In experiments on unstrained Sb2Te3 (R-3m), the volume is 31.97 Å³/atom (302 K, diffraction). Sb2Te3 (space group R-3m) (-0.5% equibiaxial strain in (0001)) was studied in PET-MAD-S 1.6+D3(BJ) (machine-learned potential), where its atomic volume equals 32.7 Å3/atom.
Within rigid-ion Morse (force field), CuAlSiO4 (space group I212121) (at 3 GPa) is found to have an atomic volume of 9.6 Å3/atom.
Within RPBE, SrFeCO2 (space group P4/mmm) (uniaxially strained by +1.5% along [001]) is found to have an atomic volume of 12.5 Å3/atom.
ordered MoS1.5Se0.5 (space group Imm2) (+1.5% equibiaxial strain in (001)) was studied in GFN1-xTB (tight binding) (remark: doubtful: it relaxed to a cell whose proportions differ from the given one's by over 8%), where its atomic volume equals 18.9 Å3/atom.
Fe6PtNi (space group P4/mmm) (-0.75% uniaxial strain along [110]) was studied in EAM (force field) (remark: doubtful: it relaxed to a cell whose proportions differ from the given one's by over 8%), where its atomic volume equals 11.5 Å3/atom.
When unstrained Te (P3221) is measured, the volume is 33.77 Å³/atom (diffraction). Within DFT (r2SCAN), trigonal Te (space group P3221) (+3.6% uniaxial strain along [0001]) is found to have an atomic volume of 35.9 Å3/atom.
Within BLYP, L11 PtCu is found to have an atomic volume of 14.9 Å3/atom.
Within DFT-PBEsol, SrMg3 (space group P63/mmc) (+0.75% equibiaxial strain in (0001)) is found to have an atomic volume of 29.4 Å3/atom.
Within DFT-PBEsol, CdPbSi (space group P63/mmc) is found to have an atomic volume of 22.7 Å3/atom.
Experimentally, unstrained Pd (Fm-3m) has a volume of 14.71 Å³/atom (diffraction). Within MEAM (force field), Pd (space group Fm-3m) (-2% biaxial strain in the (110) plane) is found to have an atomic volume of 14.5 Å3/atom.
Within SevenNet-l3i5 (machine-learned potential), InAuO (space group P-42m) (at a pressure of 2 GPa) is found to have an atomic volume of 18.8 Å3/atom.
AlGaO3 (space group R3c) (-1% equibiaxial strain in (11-20)) was studied in DFT-PBEsol, where its atomic volume equals 9.0 Å3/atom.
In experiments on unstrained Ag (P63/mmc), the volume is 18.04 Å³/atom (diffraction). Within GFN1-xTB (tight binding), 4H-Ag (space group P63/mmc) (-1.2% biaxial strain in the (0001) plane) is found to have an atomic volume of 18.7 Å3/atom.
Ta2Se5 (space group Cmmm) was studied in DFT-PBE, where its atomic volume equals 28.7 Å3/atom.
When Ge (Fd-3m) is measured, the volume is 22.64 Å³/atom (298 K, diffraction). R8 Ge was studied in DFT (r2SCAN), where its atomic volume equals 20.9 Å3/atom.
Pb3ZrTi2O9 (space group Cmmm) was studied in MACE-MPA-0+D3(BJ) (machine-learned potential), where its atomic volume equals 13.2 Å3/atom.
Within DFT-PBE, Cs2Fe2Cl3I3 (space group Cm) is found to have an atomic volume of 35.8 Å3/atom.
SnCdO2 (space group P4mm) was studied in PBE+D3, where its atomic volume equals 18.2 Å3/atom.
Mg2CdZn3O6 (space group P3m1) was studied in PET-OMat-S (machine-learned potential), where its atomic volume equals 10.6 Å3/atom.
Within DFT (r2SCAN), Ga2Al2N3Sb (space group Pm) (-2.25% equibiaxial strain in (001)) is found to have an atomic volume of 14.4 Å3/atom.
Within PET-MAD-S 1.6 (machine-learned potential), Zn3S2Se (space group Cm) is found to have an atomic volume of 20.6 Å3/atom.
Within MACE-MPA-0 (machine-learned potential), Al6PAs3Sb2 (space group P3m1) is found to have an atomic volume of 19.6 Å3/atom.
Within PBE+D3(BJ), ordered In0.25Ga0.75Se0.75S0.25 (space group P3m1) (-1.6% equibiaxial strain in (0001)) is found to have an atomic volume of 24.1 Å3/atom.
In experiments on CdS (F-43m), the volume is 24.81 Å³/atom (diffraction). Within PBE+D3, CdS (space group P-6m2) is found to have an atomic volume of 20.9 Å3/atom.
Within DFT-PBEsol, CoPt4Pd3Si8 (space group Pm) (uniaxially strained by +3.6% along [100]) is found to have an atomic volume of 14.5 Å3/atom.
Experimentally, AlAsO4 (P3121) has a volume of 13.63 Å³/atom (293 K, diffraction). AlAsO4 (space group I-4) was studied in DFT-PBE, where its atomic volume equals 16.6 Å3/atom.
Measurements on unstrained AlAs (F-43m) find a volume of 22.67 Å³/atom (diffraction). wurtzite AlAs (space group P63mc) (+1.5% biaxial strain in the (0001) plane) was studied in GFN1-xTB (tight binding), where its atomic volume equals 22.2 Å3/atom.
CaCuHfO4 (space group I4mm) was studied in DFT-PBE, where its atomic volume equals 11.8 Å3/atom.
Within DFT-PBEsol, ordered Ge0.25Si0.75 (space group R3m) is found to have an atomic volume of 20.6 Å3/atom.
When unstrained Sr2ZnWO6 (P21/c) is measured, the volume is 12.52 Å³/atom (diffraction). Within PET-MAD-S 1.6 (machine-learned potential), double perovskite Sr2ZnWO6 (space group P21/c) (uniaxially strained by -1.5% along [010]) is found to have an atomic volume of 12.4 Å3/atom.
Within DFT-PBE, Y2CoZn4Pb4 (space group Pmm2) (+1% equibiaxial strain in (010)) is found to have an atomic volume of 22.7 Å3/atom.
Within DFT-PBE, CaMg2Tb2Mn13 (space group R-3m) is found to have an atomic volume of 15.6 Å3/atom.